Computed values

cubic spinel ZnGa₂O₄ (temperature: 300) was studied in Boltzmann equation in PET-MAD, on a structure that the potential relaxed and DFT didn't, where its average κ_L at 300 K (MLIP, BTE) equals 20.56 W/mK, its lattice thermal conductivity (LTC) along the highest-LTC direction, MLFF-based BTE, 300 K equals 20.56 W/mK, its lattice thermal conductivity along the least conductive direction at 300 K (BTE, machine-learned potential) equals 20.56 W/mK, its lattice thermal conductivity anisotropy ratio κ_max/κ_min at 300 K (BTE, machine-learned potential) equals 1.00, its mean lattice contribution to the thermal conductivity at 300 K with all elements monoisotopic (Boltzmann equation, machine-learnt potential) equals 20.89 W/mK and its mean relative phonon linewidth at 300 K (BTE, machine-learning potential) equals 1.61 %. As measured, ZnGa2O4 (Fd-3m) has a thermal conductivity of 19.46 W/(m K) (polycrystal, 295 K).
CuGaTeSe (I212121) (temperature: 300) was studied in Boltzmann equation in PET-MAD, on a structure that the potential relaxed and DFT didn't, where its average κ_L at 300 K (MLIP, BTE) equals 7.18 W/mK, its lattice thermal conductivity (LTC) along the highest-LTC direction, MLFF-based BTE, 300 K equals 7.37 W/mK, its lattice thermal conductivity along the least conductive direction at 300 K (BTE, machine-learned potential) equals 7.00 W/mK, its lattice thermal conductivity anisotropy ratio κ_max/κ_min at 300 K (BTE, machine-learned potential) equals 1.05, its mean lattice contribution to the thermal conductivity at 300 K with all elements monoisotopic (Boltzmann equation, machine-learnt potential) equals 7.26 W/mK and its mean relative phonon linewidth at 300 K (BTE, machine-learning potential) equals 1.53 %.
Within Boltzmann equation in PET-MAD, on a structure that the potential relaxed and DFT didn't, AlGeTe3 (P-31m) (temperature: 300) is found to have an average κ_L at 300 K (MLIP, BTE) of 3.77 W/mK, a lattice thermal conductivity (LTC) along the highest-LTC direction, MLFF-based BTE, 300 K of 5.34 W/mK, a lattice thermal conductivity along the least conductive direction at 300 K (BTE, machine-learned potential) of 0.624 W/mK, a lattice thermal conductivity anisotropy ratio κ_max/κ_min at 300 K (BTE, machine-learned potential) of 8.56, a mean lattice contribution to the thermal conductivity at 300 K with all elements monoisotopic (Boltzmann equation, machine-learnt potential) of 3.83 W/mK and a mean relative phonon linewidth at 300 K (BTE, machine-learning potential) of 2.98 %.
Within Boltzmann equation in PET-OMat, on a structure that the potential relaxed and DFT didn't, inverse spinel NiFe₂O₄ (Imma) (temperature: 300) (remark: without scattering by spins) is found to have an average κ_L at 300 K (MLIP, BTE) of 21.80 W/mK, a lattice thermal conductivity (LTC) along the highest-LTC direction, MLFF-based BTE, 300 K of 22.72 W/mK, a lattice thermal conductivity along the least conductive direction at 300 K (BTE, machine-learned potential) of 20.43 W/mK, a lattice thermal conductivity anisotropy ratio κ_max/κ_min at 300 K (BTE, machine-learned potential) of 1.11, a mean lattice contribution to the thermal conductivity at 300 K with all elements monoisotopic (Boltzmann equation, machine-learnt potential) of 22.02 W/mK and a 300 K lattice thermal conductivity (LTC) along a from the Peierls–Boltzmann equation using a machine-learned potential of 22.72 W/mK. Experimentally, NiFe2O4 (inverse spinel, Fd-3m) has a thermal conductivity of 3.8 W/(m K) (298 K, approximate value).
Within Boltzmann equation in PET-MAD, on a structure that the potential relaxed and DFT didn't, LiBaF3 (Pm-3m) (temperature: 300) is found to have an average κ_L at 300 K (MLIP, BTE) of 3.74 W/mK, a lattice thermal conductivity (LTC) along the highest-LTC direction, MLFF-based BTE, 300 K of 3.74 W/mK, a lattice thermal conductivity along the least conductive direction at 300 K (BTE, machine-learned potential) of 3.74 W/mK, a lattice thermal conductivity anisotropy ratio κ_max/κ_min at 300 K (BTE, machine-learned potential) of 1.00, a mean lattice contribution to the thermal conductivity at 300 K with all elements monoisotopic (Boltzmann equation, machine-learnt potential) of 3.76 W/mK and a mean relative phonon linewidth at 300 K (BTE, machine-learning potential) of 3.80 %.
lithium nickel vanadium oxide (LiNiVO₄) (P4₁22) (temperature: 300) was studied in Boltzmann equation in PET-OMat, on a structure that the potential relaxed and DFT didn't (remark: without scattering by spins), where its average κ_L at 300 K (MLIP, BTE) equals 4.22 W/mK, its lattice thermal conductivity (LTC) along the highest-LTC direction, MLFF-based BTE, 300 K equals 4.44 W/mK, its lattice thermal conductivity along the least conductive direction at 300 K (BTE, machine-learned potential) equals 4.11 W/mK, its lattice thermal conductivity anisotropy ratio κ_max/κ_min at 300 K (BTE, machine-learned potential) equals 1.08, its mean lattice contribution to the thermal conductivity at 300 K with all elements monoisotopic (Boltzmann equation, machine-learnt potential) equals 4.24 W/mK and its 300 K lattice thermal conductivity (LTC) along a from the Peierls–Boltzmann equation using a machine-learned potential equals 4.11 W/mK.
Within Boltzmann equation in PET-MAD, on a structure that the potential relaxed and DFT didn't, chalcopyrite CdSiAs₂ (temperature: 300) is found to have an average κ_L at 300 K (MLIP, BTE) of 8.63 W/mK, a lattice thermal conductivity (LTC) along the highest-LTC direction, MLFF-based BTE, 300 K of 8.83 W/mK, a lattice thermal conductivity along the least conductive direction at 300 K (BTE, machine-learned potential) of 8.24 W/mK, a lattice thermal conductivity anisotropy ratio κ_max/κ_min at 300 K (BTE, machine-learned potential) of 1.07, a mean lattice contribution to the thermal conductivity at 300 K with all elements monoisotopic (Boltzmann equation, machine-learnt potential) of 8.76 W/mK and a mean relative phonon linewidth at 300 K (BTE, machine-learning potential) of 0.91 %.
Within Boltzmann equation in PET-MAD, on a structure that the potential relaxed and DFT didn't, YScO3 (Pnma) (temperature: 300) is found to have an average κ_L at 300 K (MLIP, BTE) of 4.47 W/mK, a lattice thermal conductivity (LTC) along the highest-LTC direction, MLFF-based BTE, 300 K of 5.11 W/mK, a lattice thermal conductivity along the least conductive direction at 300 K (BTE, machine-learned potential) of 3.69 W/mK, a lattice thermal conductivity anisotropy ratio κ_max/κ_min at 300 K (BTE, machine-learned potential) of 1.39, a mean lattice contribution to the thermal conductivity at 300 K with all elements monoisotopic (Boltzmann equation, machine-learnt potential) of 4.48 W/mK and a mean relative phonon linewidth at 300 K (BTE, machine-learning potential) of 2.70 %. In experiments on YScO3 (cubic sesquioxide, Ia-3), the thermal conductivity is 4.1 W/(m K) (single crystal, undoped).
CuAlSiSe₄ (I4̄) (temperature: 300) was studied in Boltzmann equation in PET-MAD, on a structure that the potential relaxed and DFT didn't, where its average κ_L at 300 K (MLIP, BTE) equals 5.58 W/mK, its lattice thermal conductivity (LTC) along the highest-LTC direction, MLFF-based BTE, 300 K equals 6.33 W/mK, its lattice thermal conductivity along the least conductive direction at 300 K (BTE, machine-learned potential) equals 5.21 W/mK, its lattice thermal conductivity anisotropy ratio κ_max/κ_min at 300 K (BTE, machine-learned potential) equals 1.22, its mean lattice contribution to the thermal conductivity at 300 K with all elements monoisotopic (Boltzmann equation, machine-learnt potential) equals 5.67 W/mK and its mean relative phonon linewidth at 300 K (BTE, machine-learning potential) equals 1.55 %.
Within Boltzmann equation in PET-MAD, on a structure that the potential relaxed and DFT didn't, Al2Si2O7 (C2/c) (temperature: 300) is found to have an average κ_L at 300 K (MLIP, BTE) of 17.17 W/mK, a lattice thermal conductivity (LTC) along the highest-LTC direction, MLFF-based BTE, 300 K of 17.83 W/mK, a lattice thermal conductivity along the least conductive direction at 300 K (BTE, machine-learned potential) of 16.19 W/mK, a lattice thermal conductivity anisotropy ratio κ_max/κ_min at 300 K (BTE, machine-learned potential) of 1.10, a mean lattice contribution to the thermal conductivity at 300 K with all elements monoisotopic (Boltzmann equation, machine-learnt potential) of 17.21 W/mK and a mean relative phonon linewidth at 300 K (BTE, machine-learning potential) of 0.81 %.
cadmium selenide (CdSe) (F4̄3m) (temperature: 300) was studied in Boltzmann equation in PET-MAD, on a structure that the potential relaxed and DFT didn't, where its average κ_L at 300 K (MLIP, BTE) equals 9.61 W/mK, its lattice thermal conductivity (LTC) along the highest-LTC direction, MLFF-based BTE, 300 K equals 9.61 W/mK, its lattice thermal conductivity along the least conductive direction at 300 K (BTE, machine-learned potential) equals 9.61 W/mK, its lattice thermal conductivity anisotropy ratio κ_max/κ_min at 300 K (BTE, machine-learned potential) equals 1.00, its mean lattice contribution to the thermal conductivity at 300 K with all elements monoisotopic (Boltzmann equation, machine-learnt potential) equals 9.90 W/mK and its mean relative phonon linewidth at 300 K (BTE, machine-learning potential) equals 3.14 %. In experiments on CdSe (P63mc), the thermal conductivity is 9 W/(m K) (295 K).
FeSi4P4 (P1) (temperature: 300) was studied in Boltzmann equation in PET-MAD, on a structure that the potential relaxed and DFT didn't, where its average κ_L at 300 K (MLIP, BTE) equals 50.98 W/mK, its lattice thermal conductivity (LTC) along the highest-LTC direction, MLFF-based BTE, 300 K equals 57.38 W/mK, its lattice thermal conductivity along the least conductive direction at 300 K (BTE, machine-learned potential) equals 46.34 W/mK, its lattice thermal conductivity anisotropy ratio κ_max/κ_min at 300 K (BTE, machine-learned potential) equals 1.24, its mean lattice contribution to the thermal conductivity at 300 K with all elements monoisotopic (Boltzmann equation, machine-learnt potential) equals 51.84 W/mK and its mean relative phonon linewidth at 300 K (BTE, machine-learning potential) equals 0.27 %.
Within Boltzmann equation in PET-MAD, on a structure that the potential relaxed and DFT didn't, Ga₃SiCN₃ (Pmn2₁) (temperature: 300) is found to have an average κ_L at 300 K (MLIP, BTE) of 112.12 W/mK, a lattice thermal conductivity (LTC) along the highest-LTC direction, MLFF-based BTE, 300 K of 139.05 W/mK, a lattice thermal conductivity along the least conductive direction at 300 K (BTE, machine-learned potential) of 90.25 W/mK, a lattice thermal conductivity anisotropy ratio κ_max/κ_min at 300 K (BTE, machine-learned potential) of 1.54, a mean lattice contribution to the thermal conductivity at 300 K with all elements monoisotopic (Boltzmann equation, machine-learnt potential) of 122.45 W/mK and a mean relative phonon linewidth at 300 K (BTE, machine-learning potential) of 0.24 %.
Within Boltzmann equation in PET-OMat, on a structure that the potential relaxed and DFT didn't, Cu₂CoSiO₅ (C2/m) (temperature: 300, grain: 50) (remark: without scattering by spins) is found to have an average κ_L at 300 K (MLIP, BTE) of 2.55 W/mK, a lattice thermal conductivity (LTC) along the highest-LTC direction, MLFF-based BTE, 300 K of 3.79 W/mK, a lattice thermal conductivity along the least conductive direction at 300 K (BTE, machine-learned potential) of 1.62 W/mK, a lattice thermal conductivity anisotropy ratio κ_max/κ_min at 300 K (BTE, machine-learned potential) of 2.34, a mean lattice contribution to the thermal conductivity at 300 K with all elements monoisotopic (Boltzmann equation, machine-learnt potential) of 2.55 W/mK and a 300 K lattice thermal conductivity (LTC) along a from the Peierls–Boltzmann equation using a machine-learned potential of 2.39 W/mK.
Within Boltzmann equation in PET-MAD, on a structure that the potential relaxed and DFT didn't, MgZn₂(AsO₄)₂ (P2₁/c) (temperature: 300) is found to have an average κ_L at 300 K (MLIP, BTE) of 1.84 W/mK, a lattice thermal conductivity (LTC) along the highest-LTC direction, MLFF-based BTE, 300 K of 2.26 W/mK, a lattice thermal conductivity along the least conductive direction at 300 K (BTE, machine-learned potential) of 1.59 W/mK, a lattice thermal conductivity anisotropy ratio κ_max/κ_min at 300 K (BTE, machine-learned potential) of 1.42, a mean lattice contribution to the thermal conductivity at 300 K with all elements monoisotopic (Boltzmann equation, machine-learnt potential) of 1.85 W/mK and a mean relative phonon linewidth at 300 K (BTE, machine-learning potential) of 3.56 %.
calcium vanadium oxide (CaV₃O₈) (P2₁/m) (temperature: 300, grain: 50) was studied in Boltzmann equation in PET-OMat, on a structure that the potential relaxed and DFT didn't (remark: without scattering by spins), where its average κ_L at 300 K (MLIP, BTE) equals 2.59 W/mK, its lattice thermal conductivity (LTC) along the highest-LTC direction, MLFF-based BTE, 300 K equals 4.05 W/mK, its lattice thermal conductivity along the least conductive direction at 300 K (BTE, machine-learned potential) equals 1.43 W/mK, its lattice thermal conductivity anisotropy ratio κ_max/κ_min at 300 K (BTE, machine-learned potential) equals 2.82, its mean lattice contribution to the thermal conductivity at 300 K with all elements monoisotopic (Boltzmann equation, machine-learnt potential) equals 2.60 W/mK and its 300 K lattice thermal conductivity (LTC) along a from the Peierls–Boltzmann equation using a machine-learned potential equals 1.50 W/mK.
BaSn2O5 (Pbam) (temperature: 300) was studied in Boltzmann equation in PET-MAD, on a structure that the potential relaxed and DFT didn't, where its average κ_L at 300 K (MLIP, BTE) equals 7.79 W/mK, its lattice thermal conductivity (LTC) along the highest-LTC direction, MLFF-based BTE, 300 K equals 8.86 W/mK, its lattice thermal conductivity along the least conductive direction at 300 K (BTE, machine-learned potential) equals 6.55 W/mK, its lattice thermal conductivity anisotropy ratio κ_max/κ_min at 300 K (BTE, machine-learned potential) equals 1.35, its mean lattice contribution to the thermal conductivity at 300 K with all elements monoisotopic (Boltzmann equation, machine-learnt potential) equals 7.88 W/mK and its mean relative phonon linewidth at 300 K (BTE, machine-learning potential) equals 1.28 %.
cadmium oxide (CdO) (F4̄3m) (temperature: 300) was studied in Boltzmann equation in PET-MAD, on a structure that the potential relaxed and DFT didn't, where its average κ_L at 300 K (MLIP, BTE) equals 14.69 W/mK, its lattice thermal conductivity (LTC) along the highest-LTC direction, MLFF-based BTE, 300 K equals 14.69 W/mK, its lattice thermal conductivity along the least conductive direction at 300 K (BTE, machine-learned potential) equals 14.69 W/mK, its lattice thermal conductivity anisotropy ratio κ_max/κ_min at 300 K (BTE, machine-learned potential) equals 1.00, its mean lattice contribution to the thermal conductivity at 300 K with all elements monoisotopic (Boltzmann equation, machine-learnt potential) equals 15.21 W/mK and its mean relative phonon linewidth at 300 K (BTE, machine-learning potential) equals 1.27 %.
powellite (CaMoO₄) (temperature: 300) was studied in Boltzmann equation in PET-MAD, on a structure that the potential relaxed and DFT didn't, where its average κ_L at 300 K (MLIP, BTE) equals 3.46 W/mK, its lattice thermal conductivity (LTC) along the highest-LTC direction, MLFF-based BTE, 300 K equals 3.62 W/mK, its lattice thermal conductivity along the least conductive direction at 300 K (BTE, machine-learned potential) equals 3.12 W/mK, its lattice thermal conductivity anisotropy ratio κ_max/κ_min at 300 K (BTE, machine-learned potential) equals 1.16, its mean lattice contribution to the thermal conductivity at 300 K with all elements monoisotopic (Boltzmann equation, machine-learnt potential) equals 3.50 W/mK and its mean relative phonon linewidth at 300 K (BTE, machine-learning potential) equals 2.48 %. In the lab, it shows a thermal conductivity of 3.97 W/(m K) (298 K).
Al₂Ge₄O₁₀(O₂) (P1̄) (temperature: 300, grain: 20) was studied in Boltzmann equation in PET-OMAD, on a structure that the potential relaxed and DFT didn't, where its average κ_L at 300 K (MLIP, BTE) equals 10.73 W/mK, its lattice thermal conductivity (LTC) along the highest-LTC direction, MLFF-based BTE, 300 K equals 18.98 W/mK, its lattice thermal conductivity along the least conductive direction at 300 K (BTE, machine-learned potential) equals 1.22 W/mK, its lattice thermal conductivity anisotropy ratio κ_max/κ_min at 300 K (BTE, machine-learned potential) equals 15.58, its mean lattice contribution to the thermal conductivity at 300 K with all elements monoisotopic (Boltzmann equation, machine-learnt potential) equals 10.92 W/mK and its mean relative phonon linewidth at 300 K (BTE, machine-learning potential) equals 1.66 %.
cadmium zinc selenide (CdZn₃Se₄) (P4̄3m) (temperature: 300) was studied in Boltzmann equation in PET-MAD, on a structure that the potential relaxed and DFT didn't, where its average κ_L at 300 K (MLIP, BTE) equals 8.59 W/mK, its lattice thermal conductivity (LTC) along the highest-LTC direction, MLFF-based BTE, 300 K equals 8.59 W/mK, its lattice thermal conductivity along the least conductive direction at 300 K (BTE, machine-learned potential) equals 8.59 W/mK, its lattice thermal conductivity anisotropy ratio κ_max/κ_min at 300 K (BTE, machine-learned potential) equals 1.00, its mean lattice contribution to the thermal conductivity at 300 K with all elements monoisotopic (Boltzmann equation, machine-learnt potential) equals 8.86 W/mK and its mean relative phonon linewidth at 300 K (BTE, machine-learning potential) equals 1.21 %.
HgIn2GeAs4 (I-42m) (temperature: 300, grain: 20) was studied in Boltzmann equation in PET-MAD, on a structure that the potential relaxed and DFT didn't (remark: without scattering by electrons; metallic, and in good metals electrons carry most of the heat; the lattice part leaves out scattering by electrons, so may be too high), where its average κ_L at 300 K (MLIP, BTE) equals 5.55 W/mK, its lattice thermal conductivity (LTC) along the highest-LTC direction, MLFF-based BTE, 300 K equals 5.69 W/mK, its lattice thermal conductivity along the least conductive direction at 300 K (BTE, machine-learned potential) equals 5.28 W/mK, its lattice thermal conductivity anisotropy ratio κ_max/κ_min at 300 K (BTE, machine-learned potential) equals 1.08, its mean lattice contribution to the thermal conductivity at 300 K with all elements monoisotopic (Boltzmann equation, machine-learnt potential) equals 5.57 W/mK and its 300 K lattice thermal conductivity (LTC) along a from the Peierls–Boltzmann equation using a machine-learned potential equals 5.69 W/mK.
B20 RuSi (temperature: 300) was studied in Boltzmann equation in PET-MAD, on a structure that the potential relaxed and DFT didn't, where its average κ_L at 300 K (MLIP, BTE) equals 8.34 W/mK, its lattice thermal conductivity (LTC) along the highest-LTC direction, MLFF-based BTE, 300 K equals 8.34 W/mK, its lattice thermal conductivity along the least conductive direction at 300 K (BTE, machine-learned potential) equals 8.34 W/mK, its lattice thermal conductivity anisotropy ratio κ_max/κ_min at 300 K (BTE, machine-learned potential) equals 1.00, its mean lattice contribution to the thermal conductivity at 300 K with all elements monoisotopic (Boltzmann equation, machine-learnt potential) equals 8.52 W/mK and its mean relative phonon linewidth at 300 K (BTE, machine-learning potential) equals 1.13 %.
Tm2C2Te (C2/c) (temperature: 300) was studied in Boltzmann equation in PET-OMat, on a structure that the potential relaxed and DFT didn't (remark: without scattering by electrons; metallic, and in good metals electrons carry most of the heat; the lattice part leaves out scattering by electrons, so may be too high), where its average κ_L at 300 K (MLIP, BTE) equals 1.42 W/mK, its lattice thermal conductivity (LTC) along the highest-LTC direction, MLFF-based BTE, 300 K equals 1.69 W/mK, its lattice thermal conductivity along the least conductive direction at 300 K (BTE, machine-learned potential) equals 1.16 W/mK, its lattice thermal conductivity anisotropy ratio κ_max/κ_min at 300 K (BTE, machine-learned potential) equals 1.45, its mean lattice contribution to the thermal conductivity at 300 K with all elements monoisotopic (Boltzmann equation, machine-learnt potential) equals 1.42 W/mK and its 300 K lattice thermal conductivity (LTC) along a from the Peierls–Boltzmann equation using a machine-learned potential equals 1.62 W/mK.
Within Boltzmann equation in PET-MAD, on a structure that the potential relaxed and DFT didn't, LaSiBO5 (P31) (temperature: 300) is found to have an average κ_L at 300 K (MLIP, BTE) of 2.91 W/mK, a lattice thermal conductivity (LTC) along the highest-LTC direction, MLFF-based BTE, 300 K of 4.29 W/mK, a lattice thermal conductivity along the least conductive direction at 300 K (BTE, machine-learned potential) of 2.22 W/mK, a lattice thermal conductivity anisotropy ratio κ_max/κ_min at 300 K (BTE, machine-learned potential) of 1.93, a mean lattice contribution to the thermal conductivity at 300 K with all elements monoisotopic (Boltzmann equation, machine-learnt potential) of 2.94 W/mK and a mean relative phonon linewidth at 300 K (BTE, machine-learning potential) of 1.80 %.
Within Boltzmann equation in PET-OMat, on a structure that the potential relaxed and DFT didn't, ZnCr2O4 (Fd-3m) (temperature: 300) is found to have an average κ_L at 300 K (MLIP, BTE) of 36.78 W/mK, a lattice thermal conductivity (LTC) along the highest-LTC direction, MLFF-based BTE, 300 K of 36.78 W/mK, a lattice thermal conductivity along the least conductive direction at 300 K (BTE, machine-learned potential) of 36.78 W/mK, a lattice thermal conductivity anisotropy ratio κ_max/κ_min at 300 K (BTE, machine-learned potential) of 1.00, a mean lattice contribution to the thermal conductivity at 300 K with all elements monoisotopic (Boltzmann equation, machine-learnt potential) of 38.15 W/mK and a mean relative phonon linewidth at 300 K (BTE, machine-learning potential) of 0.57 %.
strontium gallium nitride (Sr₆GaN₅) (P6₃/mcm) (temperature: 300) was studied in Boltzmann equation in PET-MAD, on a structure that the potential relaxed and DFT didn't, where its average κ_L at 300 K (MLIP, BTE) equals 3.23 W/mK, its lattice thermal conductivity (LTC) along the highest-LTC direction, MLFF-based BTE, 300 K equals 3.44 W/mK, its lattice thermal conductivity along the least conductive direction at 300 K (BTE, machine-learned potential) equals 3.12 W/mK, its lattice thermal conductivity anisotropy ratio κ_max/κ_min at 300 K (BTE, machine-learned potential) equals 1.10, its mean lattice contribution to the thermal conductivity at 300 K with all elements monoisotopic (Boltzmann equation, machine-learnt potential) equals 3.27 W/mK and its mean relative phonon linewidth at 300 K (BTE, machine-learning potential) equals 2.93 %.
Ba₂ZnGe₂O₇ (P4̄2₁m) (temperature: 300) was studied in Boltzmann equation in PET-MAD, on a structure that the potential relaxed and DFT didn't, where its average κ_L at 300 K (MLIP, BTE) equals 2.23 W/mK, its lattice thermal conductivity (LTC) along the highest-LTC direction, MLFF-based BTE, 300 K equals 2.33 W/mK, its lattice thermal conductivity along the least conductive direction at 300 K (BTE, machine-learned potential) equals 2.04 W/mK, its lattice thermal conductivity anisotropy ratio κ_max/κ_min at 300 K (BTE, machine-learned potential) equals 1.14, its mean lattice contribution to the thermal conductivity at 300 K with all elements monoisotopic (Boltzmann equation, machine-learnt potential) equals 2.24 W/mK and its mean relative phonon linewidth at 300 K (BTE, machine-learning potential) equals 3.02 %.
Within Boltzmann equation in PET-MAD, on a structure that the potential relaxed and DFT didn't, Hg3Te2Se (Imm2) (temperature: 300) (remark: without scattering by electrons; metallic, and in good metals electrons carry most of the heat; the lattice part leaves out scattering by electrons, so may be too high) is found to have an average κ_L at 300 K (MLIP, BTE) of 0.81 W/mK, a lattice thermal conductivity (LTC) along the highest-LTC direction, MLFF-based BTE, 300 K of 0.84 W/mK, a lattice thermal conductivity along the least conductive direction at 300 K (BTE, machine-learned potential) of 0.76 W/mK, a lattice thermal conductivity anisotropy ratio κ_max/κ_min at 300 K (BTE, machine-learned potential) of 1.12, a mean lattice contribution to the thermal conductivity at 300 K with all elements monoisotopic (Boltzmann equation, machine-learnt potential) of 0.81 W/mK and a 300 K lattice thermal conductivity (LTC) along a from the Peierls–Boltzmann equation using a machine-learned potential of 0.76 W/mK.
Within Boltzmann equation in PET-MAD, on a structure that the potential relaxed and DFT didn't, LaBO3 (Pnma) (temperature: 300) is found to have an average κ_L at 300 K (MLIP, BTE) of 3.33 W/mK, a lattice thermal conductivity (LTC) along the highest-LTC direction, MLFF-based BTE, 300 K of 3.46 W/mK, a lattice thermal conductivity along the least conductive direction at 300 K (BTE, machine-learned potential) of 3.18 W/mK, a lattice thermal conductivity anisotropy ratio κ_max/κ_min at 300 K (BTE, machine-learned potential) of 1.09, a mean lattice contribution to the thermal conductivity at 300 K with all elements monoisotopic (Boltzmann equation, machine-learnt potential) of 3.54 W/mK and a mean relative phonon linewidth at 300 K (BTE, machine-learning potential) of 2.73 %.
mercury zinc sulfide (HgZnS₂) (P3m1) (temperature: 300, grain: 20) was studied in Boltzmann equation in PET-MAD, on a structure that the potential relaxed and DFT didn't, where its average κ_L at 300 K (MLIP, BTE) equals 1.66 W/mK, its lattice thermal conductivity (LTC) along the highest-LTC direction, MLFF-based BTE, 300 K equals 1.91 W/mK, its lattice thermal conductivity along the least conductive direction at 300 K (BTE, machine-learned potential) equals 1.17 W/mK, its lattice thermal conductivity anisotropy ratio κ_max/κ_min at 300 K (BTE, machine-learned potential) equals 1.62, its mean lattice contribution to the thermal conductivity at 300 K with all elements monoisotopic (Boltzmann equation, machine-learnt potential) equals 1.69 W/mK and its mean relative phonon linewidth at 300 K (BTE, machine-learning potential) equals 4.70 %.
copper cadmium gallium selenide (CuCd₂GaSe₄) (I4̄2m) (temperature: 300, grain: 20) was studied in Boltzmann equation in PET-MAD, on a structure that the potential relaxed and DFT didn't, where its average κ_L at 300 K (MLIP, BTE) equals 3.87 W/mK, its lattice thermal conductivity (LTC) along the highest-LTC direction, MLFF-based BTE, 300 K equals 3.87 W/mK, its lattice thermal conductivity along the least conductive direction at 300 K (BTE, machine-learned potential) equals 3.86 W/mK, its lattice thermal conductivity anisotropy ratio κ_max/κ_min at 300 K (BTE, machine-learned potential) equals 1.00, its mean lattice contribution to the thermal conductivity at 300 K with all elements monoisotopic (Boltzmann equation, machine-learnt potential) equals 3.90 W/mK and its mean relative phonon linewidth at 300 K (BTE, machine-learning potential) equals 3.28 %.